Within HSE06@PBE, alpha-cristobalite SiO2 is found to have a theoretical minimum direct band gap of 7.334 eV. In the lab, SiO2 (P42/mnm) shows an optical gap of 8.75 eV (single crystal, 290 K, optical absorption threshold).